Calculations on C16H12CoN2O6 (space group P21/c) with r2SCAN+rVV10 yield a single-crystal elastic constant C44 of 9.3 GPa, a single-crystal elastic constant C55 of 18.2 GPa, a single-crystal elastic constant C66 of 8.4 GPa, a single-crystal elastic constant C15 of 21.7 GPa, a single-crystal elastic constant C25 of 5.6 GPa and a single-crystal elastic constant C35 of 9.0 GPa.
Calculations on C2H3CdCl2N3S (space group P21/c) with r2SCAN+rVV10 yield a cell volume per atom of 14 A^3/atom. Measurements on it find a volume of 14.77 Å³/atom (297 K, diffraction).
With r2SCAN+rVV10, we obtain for Zr4PTe5 (space group C2/m) a L* (CIELAB colour) of 72, a redness (a*) of 1, a CIELAB b* of 12 and a C* of 12.
Calculations on ZnPdP2O7 (space group Imma) with r²SCAN yield a calculated bandgap of 0.5 eV.